Calculated properties

GeSi2N4 [P2_1/m], at 10 GPa / PET-OMAD-S (machine-learned potential) / volume: 10.6 A^3/atom
K2PbSiTe4 [C2/m], +1.5% biaxial strain in the (001) plane / r²SCAN / theoretical band-gap energy: 0.00 eV
ordered PbS0.5Te0.5 [R-3m], +0.5% biaxial strain in the (11-20) plane / optB88-vdW / volume: 32.4 A^3/atom
In5B2P4As3 [R3m] / GFN1-xTB (tight binding) / volume: 22.9 A^3/atom
ZnWO4 [P2/c] / GGA-PBE / volume: 11.4 A^3/atom [expt.: volume 11.03 Å³/atom (diffraction)]
LaTiO3 [P3m1] / GGA-PBE / volume: 13.5 A^3/atom [expt.: LaTiO3 (Pm-3m): volume 12.05 Å³/atom (diffraction)]
moschelite (HgI) [I4/mmm], at 1 GPa / rev-vdW-DF2 / volume: 34.0 A^3/atom [expt.: HgI (I4/mmm) at ambient pressure: volume 35.39 Å³/atom (diffraction)]
α-PbSnF4 [P4/nmm] / rVV10 / volume: 16.4 A^3/atom
MgZn2S2Se [P3m1], +1.5% biaxial strain in the (0001) plane / GGA-PBE / perpendicular strain ε_⊥ along the (0001) normal: -0.955 %
TaVMo [P3m1] / GGA-PBE / electronic density of states near the Fermi level (within about 0.2 eV): 1.097 states/eV per atom / mean magnitude of the group velocity on the Fermi surface: 3.729 10⁵ m/s
ordered Cd0.5Hg0.5S0.5Te0.5 [R3m], +2.25% shear strain between [1-100] and [0001] / PW91 / theoretical band-gap energy: 0.00 eV
ordered EuS0.5Se0.5 [R-3m] / r2SCAN+rVV10 (remark: doubtful) / electronic density of states near the Fermi level (within about 0.2 eV): 0.562 states/eV per atom / DOS spin polarization near E_F: 85.34 %
Sr2FeCuO6 [Fm-3m] / GGA-PBEsol / electronic density of states near the Fermi level (within about 0.2 eV): 0.428 states/eV per atom / DOS spin polarization near E_F: -36.45 % / largest atomic spin magnetic moment: 2.307 μ_B
Fe4Co3Ni [I4/mmm], -1.2% biaxial strain in the (100) plane / rVV10 / magnetic moment per atom: 2.07 Bohr magnetons per atom
ordered Sn0.75Ge0.25O [P2_1], -3% biaxial strain in the (010) plane, other dimensions held / r²SCAN / m_e*: 0.33 mₑ
Mg2AgGe [F-43m] / AM05 / theoretical band-gap energy: 0.00 eV
SnSSe [P3m1], +1.2% biaxial strain in the (0001) plane / CHGNet 0.3.0+D3(BJ) (machine-learned potential) / total energy per atom referenced to zero strain: 1.245 meV atom⁻¹ / mean in-plane normal stress in the tension-positive convention: 0.644 GPa
ordered Ge0.25Si0.75O2 [P2/m], +2% biaxial strain in the (001) plane / GGA-PBEsol / theoretical band-gap energy: 3.12 eV
B2 CoAl [Pm-3m], -0.5% biaxial strain in the (110) plane / EAM (force field) / frequency of the lowest Γ-point optical mode (negative values denote imaginary frequencies): 372.5 cm⁻¹
MoRu2Co [P4/mmm], on the lattice of NbRu2Co / GGA-PBE / single-crystal elastic constant C13: 181.8 GPa / single-crystal elastic constant C33: 357.9 GPa / single-crystal elastic constant C44: 178.1 GPa / largest atomic spin magnetic moment: 0.000 μ_B / Hill-averaged Poisson ratio: 0.255 / aggregate compressional wave velocity V_P: 6.338 km s⁻¹
Sc3In2N5 [R-3m], -1% uniaxial strain along [0001] / GGA-PBEsol / average strain perpendicular to the loading direction: 0.207 %
SiO2 [Imma] / revPBE+D3(BJ) (remark: doubtful) / directional harmonic mean hole mass ⟨1/m_h*⟩⁻¹: 1.941 mₑ
ordered W0.75Mo0.25Se2 [Pmm2], +0.75% biaxial strain in the (010) plane / PBE+D3(BJ) / longest Se–X distance (X = first-shell neighbor): 2.539 Å / perpendicular strain ε_⊥ along the (010) normal: -0.287 %
SrPbRu2O6 [I-42m] / GGA-PBE / volume: 12.5 A^3/atom